DFT results

When selenospinel CuRh2Se4 ((001) plane strained biaxially by -1.6%) is calculated with r2SCAN meta-GGA, the density is 7.208 g/cm³, the mean distance to the nearest neighbour is 2.404 Å, the shortest distance from Rh to its first shell of neighbours is 2.475 Å, the longest distance from Rh to its first shell of neighbours is 2.487 Å and the strain normal to the (001) plane is 1.713 %. When monoclinic BiSbTe3 (#8) is calculated with PBE+D3(BJ), the density is 7.329 g/cm³ and the mean distance to the nearest neighbour is 3.057 Å. When orthorhombic Br4Cd2F2Zn (#47) is calculated with r2SCAN meta-GGA, the density is 4.152 g/cm³, the mean distance to the nearest neighbour is 2.342 Å, the lattice constant a is 7.860 Å, the lattice constant b is 7.907 Å and the lattice constant c is 8.339 Å. When antiperovskite Fe3RhN (Pm-3m) (-1% biaxial strain in the (001) plane) is calculated with DFT (PBE), the density is 8.392 g/cm³, the mean distance to the nearest neighbour is 2.069 Å, the shortest distance from Fe to its first shell of neighbours is 1.905 Å, the longest distance from Fe to its first shell of neighbours is 1.940 Å and the strain normal to the (001) plane is 0.834 %. We ran DFT-LDA on tetragonal Ba3O5V (#140) and found that its density is 6.168 g/cm³, its mean distance to the nearest neighbour is 2.168 Å, its lattice constant c is 11.61 Å and its mean distance from the V site to its 4 nearest neighbours is 1.758 Å. When Cd2PI (P3m1) is calculated with rev-vdW-DF2, the density is 4.963 g/cm³, the mean distance to the nearest neighbour is 2.623 Å, the lattice constant a is 4.396 Å, the lattice constant c is 7.652 Å and the mean distance from the Cd site to its first shell of neighbours is 2.524 Å. We ran DFT (PBE) on hexagonal BaLa3SSb3 (#187) and found that its density is 4.926 g/cm³, its mean distance to the nearest neighbour is 3.060 Å, its lattice constant a is 5.515 Å, its lattice constant c is 12.18 Å and its mean distance from the Sb site to its first shell of neighbours is 3.216 Å. We ran DFT (PBE) on orthorhombic O4TiV (#44) and found that its density is 3.964 g/cm³, its mean distance to the nearest neighbour is 1.915 Å, its lattice constant a is 3.709 Å, its lattice constant b is 3.827 Å, its lattice constant c is 9.607 Å and its shortest distance from V to another atom is 1.895 Å. We ran DFT (PBEsol) on tetragonal C3GePb4 (#115) and found that its density is 9.067 g/cm³, its mean distance to the nearest neighbour is 2.365 Å, its lattice constant a is 3.841 Å, its lattice constant c is 11.63 Å and its mean distance from the Pb site to its first shell of neighbours is 2.319 Å. We ran DFT (PBEsol) on L10 iron palladium and found that its density is 10.22 g/cm³, its mean distance to the nearest neighbour is 2.645 Å, its lattice constant a is 2.665 Å, its lattice constant c is 3.712 Å and its shortest distance from Pd to another atom is 2.645 Å. Experiment gives FePd (P4/mmm) a = 2.73, c = 3.73 Å (L1_0, small primitive tetragonal cell). When cubic PPb2S6Sc (#225) is calculated with DFT (PBEsol), the density is 5.535 g/cm³, the mean distance to the nearest neighbour is 2.462 Å, the lattice constant a is 9.357 Å and the mean distance from the P site to its 6 nearest neighbours is 2.220 Å. We ran DFT (PBEsol) on AuBiP2O7 (C2) and found that its density is 6.225 g/cm³, its mean distance to the nearest neighbour is 1.659 Å, its lattice constant a is 6.932 Å, its lattice constant b is 8.628 Å, its lattice constant c is 5.278 Å and its β of the conventional cell is 101.4 °. When orthorhombic Hf3O8Sn (#38) is calculated with r2SCAN meta-GGA, the density is 9.753 g/cm³, the mean distance to the nearest neighbour is 2.034 Å, the lattice constant a is 3.546 Å, the lattice constant b is 7.162 Å, the lattice constant c is 10.49 Å and the mean distance from the Sn site to its 4 nearest neighbours is 2.042 Å. We ran DFT (PBEsol) on monoclinic AlBGa2P4 (#6) and found that its density is 3.508 g/cm³, its mean distance to the nearest neighbour is 2.168 Å, its lattice constant a is 6.101 Å, its lattice constant b is 3.653 Å, its lattice constant c is 6.397 Å and its β of the conventional cell is 90.15 °. When tetragonal CeCo2Ge2 (#139) is calculated with DFT (PBEsol), the density is 8.463 g/cm³, the mean distance to the nearest neighbour is 2.480 Å, the lattice constant a is 3.999 Å, the lattice constant c is 9.893 Å and the mean distance from the Co site to its 4 nearest neighbours is 2.322 Å. As measured, it has a = 4.09, c = 10.23 Å (ThCr2Si2-type tetragonal, 300 K, powder x-ray diffraction). We ran DFT-LDA on rhombohedral Al2BiP (#160) and found that its density is 4.842 g/cm³, its mean distance to the nearest neighbour is 2.455 Å, its lattice constant a is 4.132 Å, its lattice constant c is 20.45 Å and its mean distance from the P site to its 4 nearest neighbours is 2.444 Å. We ran DFT (PBE) on monoclinic BGa3N8Sc4 (#6) and found that its density is 4.294 g/cm³, its mean distance to the nearest neighbour is 1.910 Å, its lattice constant a is 5.806 Å, its lattice constant b is 3.337 Å, its lattice constant c is 10.22 Å and its β of the conventional cell is 90.02 °. When rhombohedral KO2Sb (#166) is calculated with DFT (PBEsol), the density is 4.893 g/cm³, the mean distance to the nearest neighbour is 2.462 Å, the lattice constant a is 3.502 Å, the lattice constant c is 18.48 Å and the mean distance from the Sb site to its 6 nearest neighbours is 2.370 Å. We ran DFT (PBE) on rhombohedral Cr3GeN (#166) and found that its density is 7.085 g/cm³, its mean distance to the nearest neighbour is 2.080 Å, its lattice constant a is 5.461 Å, its lattice constant c is 6.606 Å and its mean distance from the Ge site to its 12 nearest neighbours is 2.719 Å. When trigonal CGePb2 (#156) is calculated with DFT (PBE), the density is 8.059 g/cm³, the mean distance to the nearest neighbour is 2.447 Å, the lattice constant a is 4.104 Å, the lattice constant c is 7.052 Å and the mean distance from the Pb site to its first shell of neighbours is 2.421 Å. When orthorhombic CdO3Sn2 (#67) is calculated with rev-vdW-DF2, the density is 6.232 g/cm³, the mean distance to the nearest neighbour is 2.201 Å, the lattice constant a is 5.515 Å, the lattice constant b is 16.64 Å, the lattice constant c is 4.620 Å and the mean distance from the Cd site to its 4 nearest neighbours is 2.264 Å. When BiScO3 (P3m1) is calculated with DFT (PBE), the density is 7.271 g/cm³, the mean distance to the nearest neighbour is 2.224 Å, the lattice constant a is 3.588 Å, the lattice constant c is 6.186 Å and the mean distance from the Bi site to its 7 nearest neighbours is 2.483 Å. When hexagonal AlCNbTi (#187) is calculated with DFT (PBEsol), the density is 5.372 g/cm³, the mean distance to the nearest neighbour is 2.302 Å, the lattice constant a is 3.049 Å and the lattice constant c is 27.61 Å. When bcc molybdenum is calculated with r2SCAN meta-GGA, the density is 10.15 g/cm³, the mean distance to the nearest neighbour is 2.732 Å, the lattice constant a is 3.155 Å and the shortest distance from Mo to another atom is 2.732 Å. Measurements on it find a density of 10.2 g/cm³ (bc cubic, 293 K) and a = 3.147 Å (bcc, 293 K).